Cu2ZnGeTe3Se (space group Cm), P1 order with 50% unlike pairs; PBEsol; mean atomic volume 25 Å³/atom
dicobalt boride (space group I4/mcm, tetragonal), spin-restricted; PBEsol; mean atomic volume 8 Å³/atom [measured: Co2B (I4/mcm): volume = 8.85 Å³/atom (diffraction)]
intermetallic CaAgGa₃ (space group I4̄m2, tetragonal); OFR2; mean atomic volume 19 Å³/atom
intermetallic CdFeIr₂ (space group Fm3̄m, cubic); SOGGA; mean atomic volume 15 Å³/atom
intermetallic MgPd₅Al₂ (space group I4/mmm, tetragonal); EAM (force field) (remark: doubtful: it relaxed to a cell whose proportions differ from the given one's by over 8%); mean atomic volume 16 Å³/atom
Co4Pt5Ni (space group P4/mmm), at 1.5 GPa; r2SCAN; mean atomic volume 13 Å³/atom
Ga₃PdAgRhY₃ (space group P6̄, hexagonal), +1.5% [112̄0] uniaxial strain; CHGNet 0.3.0 (machine-learned potential); mean atomic volume 20 Å³/atom
intermetallic NiPd₄In (space group Cmmm, orthorhombic); CHGNet 0.3.0 (machine-learned potential); mean atomic volume 16 Å³/atom
nickel rhodium fluoride (NiRhF₆) (space group R3̄, rhombohedral); PBEsol; mean atomic volume 12 Å³/atom
Rh5Ni2 (space group I4/mmm), at 2 GPa; PBEsol; mean atomic volume 13 Å³/atom
MgIrLi2 (space group I4/mmm); LDA; mean atomic volume 14 Å³/atom
calcium tin nitride (Ca₂SnN₂) (space group C2/m, monoclinic); HSE06; mean atomic volume 17 Å³/atom